{"formula": "rhombohedral BeZnSTe(11-20) slab", "sg": "R3m", "case": "7.8 Å thick film", "xc": "LDA", "calculated band gap Eg [eV]": 1.86}
{"formula": "CaAl2Si2-type BaCd2As2", "sg": "P-3m1", "xc": "PBEsol", "atomic volume [Å³/atom]": 26.6}
{"formula": "GeSi9", "sg": "Cm", "case": "neutral Si interstitial, 30-atom cell, Si-rich", "xc": "PBE", "remark": "doubtful: it includes the strain energy of another functional's geometry", "formation energy [eV]": 4.13}
{"formula": "rhombohedral Ta3CN2", "sg": "R32", "case": "substitutional O impurity at the N site (O_N), sublattice concentration 1/8", "xc": "PBE", "cell length a [angstrom]": 5.164, "length of lattice vector c [angstrom]": 8.694, "average distance from the dopant site to its 6 nearest neighbors [angstrom]": 2.279, "ΔV_atom/V_atom [%]": 0.171}
{"formula": "GeSb2SeTe3", "case": "neutral Ge-on-Te antisite defect (Ge_Te) (next to 3 Ge and 3 Sb) in a sheet, 28-atom supercell, referenced to the pure elements", "xc": "PBE", "formation energy [eV]": 1.26}
{"formula": "monoclinic SnSi5Ge6", "sg": "Pm", "xc": "PBEsol", "mean interatomic distance between germanium and its 4 nearest neighbouring atoms [angstrom]": 2.441}
{"formula": "monoclinic Cd3ZnS2Se2(010) slab", "sg": "Cm", "case": "10.4 Å thick film", "xc": "r2SCAN", "ionization energy [eV]": 6.06}
{"formula": "CdHg4Te5", "sg": "I-4m2", "xc": "SevenNet-l3i5 (machine-learned potential)", "atomic volume [Å³/atom]": 36.8}
{"formula": "HfW2CrN2", "sg": "P4mm", "xc": "PET-OMat-S (machine-learned potential)", "C44 [GPa]": 135.0, "Hill-averaged Poisson ratio": 0.285, "polycrystalline longitudinal sound velocity [km s⁻¹]": 5.777, "polycrystalline transverse sound velocity [km s⁻¹]": 3.170, "ΘD (elastic) [K]": 459.5}
{"formula": "MnFeGe4", "case": "(100)-cut slab, t ≈ 9 Å, outermost Ge atoms replaced with Sn", "xc": "PBE", "work function Φ [eV]": 4.22}
{"formula": "monoclinic GeSiN2O(100) slab", "sg": "P2_1", "case": "14.4 Å thick film", "xc": "PBEsol", "nearest-neighbor distance averaged over all atoms [angstrom]": 1.697, "film thickness measured between the outermost atomic centers [angstrom]": 12.95, "min. internuclear distance [angstrom]": 1.618}
{"formula": "tetragonal Li2ClF(110) slab", "sg": "P4/mmm", "case": "7.1 Å thick film", "xc": "r2SCAN", "ionization energy [eV]": 7.70}
{"formula": "monoclinic W2MoGeSi5(010) slab", "sg": "Cm", "case": "6.8 Å thick film", "xc": "r2SCAN", "nearest-neighbor distance averaged over all atoms [angstrom]": 2.533, "film thickness measured between the outermost atomic centers [angstrom]": 5.008, "min. internuclear distance [angstrom]": 2.496}
{"formula": "ThPb", "case": "(11-20) film, about 9 Å thick, with Sn for the outermost Pb", "xc": "r2SCAN", "calculated band gap Eg [eV]": 0.00}
{"formula": "orthorhombic W2S3O3", "sg": "Fmmm", "xc": "revTPSS", "remark": "doubtful: it includes the strain energy of another functional's geometry", "ΔHf [eV/atom]": -0.86}
{"formula": "InLiO", "sg": "P4/mmm", "case": "under -1.5% of biaxial strain in the (001) plane (on the ordered crystal's own axes)", "xc": "BLYP", "density of states within about 0.4 eV of the Fermi energy [states/eV per atom]": 0.164}
{"formula": "epsilon-TaN(10-10) slab", "sg": "P-62m", "case": "7.5 Å thick film", "xc": "LDA", "density of states within about 0.2 eV of the Fermi energy [states/eV per atom]": 0.366}
{"formula": "monoclinic ZrTiSi4(001) slab", "sg": "C2/m", "case": "14.4 Å thick film", "xc": "r2SCAN", "density of states within about 0.2 eV of the Fermi energy [states/eV per atom]": 0.240}
{"formula": "hexagonal ZrSiC2(10-10) slab", "sg": "P6_3mc", "case": "8.6 Å thick film", "xc": "HSE06@PBE", "calculated min. direct gap [eV]": 1.002}
{"formula": "orthorhombic Zn2SiO4(010) slab", "sg": "Pbam", "case": "14.1 Å thick film", "xc": "PBEsol", "nearest-neighbor distance averaged over all atoms [angstrom]": 1.840, "film thickness measured between the outermost atomic centers [angstrom]": 12.48, "min. internuclear distance [angstrom]": 1.753}
{"formula": "wurtzite GaSb(10-10) slab", "case": "15.2 Å thick film", "xc": "PBE", "calculated band gap Eg [eV]": 0.43, "expt.": "GaSb (P63mc): band gap 0.84 eV (nanostructure, monochromated valence EELS onset)"}
{"formula": "monoclinic MoReS2Se2", "sg": "Cm", "case": "two-dimensional crystal, 2-layer", "xc": "r2SCAN", "density of states within about 0.2 eV of the Fermi energy [states/eV per atom]": 0.425}
{"formula": "fct PtFe", "xc": "MACE-MPA-0 (machine-learned potential)", "atomic volume [Å³/atom]": 14.1, "expt.": "volume 13.80 Å³/atom (diffraction)"}
{"formula": "LaY3O6", "sg": "P3m1", "case": "(11-20) surface, 3.7 Å film", "xc": "HSE06+D3(BJ)", "calculated min. direct gap [eV]": 4.092}
{"formula": "NiAl", "case": "(110) film, about 10 Å thick, with Fe for the outermost Al", "xc": "RPBE", "magnetic moment [μ_B/atom]": 0.73}
{"formula": "AlB2-type YB2(11-20) slab", "sg": "P6/mmm", "case": "8.2 Å thick film", "xc": "PBEsol", "density of states within about 0.2 eV of the Fermi energy [states/eV per atom]": 0.364}
{"formula": "V2AlC MAX phase", "sg": "P6_3/mmc", "case": "substitutional Hg impurity at the Al site (Hg_Al), sublattice concentration 1/8", "xc": "PBEsol", "density of states within about 0.4 eV of the Fermi energy [states/eV per atom]": 0.574}
{"formula": "orthorhombic CsBrF4", "sg": "Immm", "xc": "PBE0@PBE", "calculated maximum gap around the Fermi energy [eV]": 5.857, "calculated ε(lowest unoccupied) − ε(highest occupied) [eV]": 5.857}
{"formula": "trigonal InGaSSe", "sg": "P3m1", "xc": "PBE+D3(BJ)", "average electron effective mass [mₑ]": 0.13}
{"formula": "tetragonal GeSi5N8", "sg": "I-4", "case": "substitutional Ga impurity at the Si site (Ga_Si) (site 2 of 2), sublattice concentration 1/10", "xc": "PBE+D3(BJ)", "remark": "doubtful: it includes the strain energy of another functional's geometry", "energy of substitution [eV]": 2.82}
{"formula": "rhombohedral Mg5Ge(10-10) slab", "sg": "R32", "case": "6.3 Å thick film", "xc": "PBEsol", "work function Φ [eV]": 3.76}
{"formula": "MgCdTe2", "sg": "R3m", "case": "(11-20) surface, 13.9 Å film", "xc": "r2SCAN+rVV10", "calculated band gap Eg [eV]": 2.11}